## GaInO₃ (R3̄), (0001) slab, 9.3 Å thick film
PBE+D3 results
conduction band minimum below the vacuum level: 4.11 eV

## HfGeO4 (Cmmm), (100) surface, 9.7 Å film
PBEsol results
conduction band minimum below the vacuum level: 6.93 eV

## 1T-HfS2 (P-3m1), sheet, 1 layer
PBE+D3(BJ) results
conduction band minimum below the vacuum level: 5.12 eV

## ordered In₀.₅Al₀.₅N (P3m1), (112̄0) slab, 9.9 Å thick film
PBE+rVV10L results
conduction band minimum below the vacuum level: 4.32 eV

## In₃PAsSb (Cm), (010) slab, 8.7 Å thick film
r2SCAN results
conduction band minimum below the vacuum level: 3.83 eV

## ZnGaInO₄ (R3m), (112̄0) slab, 5.0 Å thick film
r2SCAN results
conduction band minimum below the vacuum level: 4.38 eV

## α-cristobalite SiO2 (P43212), (100) surface, 10.1 Å film
PBE results
conduction band minimum below the vacuum level: 4.45 eV
experimental value: SiO2 (phase not stated): electron affinity 0.9 eV

## Zn₄MnSe₅ (R3m), (112̄0) slab, 8.2 Å thick film
r2SCAN results
conduction band minimum below the vacuum level: 3.84 eV

## Ga₂InP₂As, (100) surface slab, slab thickness of about 8 Å, indexed in the ordered cell, As atoms nearest the surface replaced with Sb
PBE results
conduction band minimum below the vacuum level: 3.80 eV

## AlAgLi₂N₂ (Pmn2₁), (100) slab, 4.8 Å thick film
HSE06@PBE results
remark: doubtful: the cells may differ in a second way, such as a distortion that only some of them made, so their differences needn't come from the stated change
conduction band minimum below the vacuum level: 2.71 eV

## CdCl₂ (P4̄m2), 2D sheet, 4-layer stack
HSE06@PBE results
conduction band minimum below the vacuum level: 4.40 eV

## beta-GaSe, 2D sheet, 4-layer stack
MS2 results
conduction band minimum below the vacuum level: 3.88 eV
experimental value: GaSe (phase not stated): electron affinity 3.35 eV

## Sc₂OSSe (P6₃mc), (112̄0) slab, 3.6 Å thick film
PBEsol results
conduction band minimum below the vacuum level: 4.00 eV

## cubic ZrCs₂I₆, (111) slab, 20.0 Å thick film
WC results
conduction band minimum below the vacuum level: 3.79 eV

## demicheleite-(I) (BiSI), (010) slab, 4.2 Å thick film
r2SCAN results
conduction band minimum below the vacuum level: 4.03 eV
experimental value: BiSI (Pnma): electron affinity 4.3 eV (film, nanostructure, UPS ionisation energy minus optical gap)

## SrCaBr4 (R-3m), (11-20) surface, 7.8 Å film
PBE results
conduction band minimum below the vacuum level: 2.20 eV

## AlGaNP (P3m1), (112̄0) slab, 5.2 Å thick film
r2SCAN results
conduction band minimum below the vacuum level: 4.06 eV

## ordered Mg₀.₂₅Zn₀.₇₅O (P3m1), (112̄0) slab, 4.9 Å thick film
vdW-DF results
conduction band minimum below the vacuum level: 3.44 eV

## ordered Sn₀.₅Ge₀.₅Se (Pmc2₁), 2D sheet, 3-layer stack
rev-vdW-DF2 results
remark: doubtful
conduction band minimum below the vacuum level: 4.47 eV

## epsilon-InSe, 2D sheet, 1L
PBEsol+D3(BJ) results
conduction band minimum below the vacuum level: 4.24 eV
experimental value: InSe (layered, R3m): electron affinity 4.45 eV (few layers)

## wulfenite (MoPbO₄) (I4₁/a), (001) slab, 12.0 Å thick film
r2SCAN results
conduction band minimum below the vacuum level: 4.35 eV

## Hf₃S₅Se, 2D sheet
HSE06 results
conduction band minimum below the vacuum level: 4.85 eV

## beta-HgS (F-43m), (110) surface, 10.4 Å film
PBEsol results
conduction band minimum below the vacuum level: 5.01 eV

## ordered Ga₀.₅Al₀.₅As₀.₅Sb₀.₅ (P3m1), (112̄0) slab, 4.2 Å thick film
HSEsol results
conduction band minimum below the vacuum level: 3.58 eV